SmBS3 (Pna21): theory against experiment

Volume: calculated: GGA-PBE 20.07 Å³/atom; r²SCAN 19.91 Å³/atom | lab: 19.53 Å³/atom (298 K, diffraction)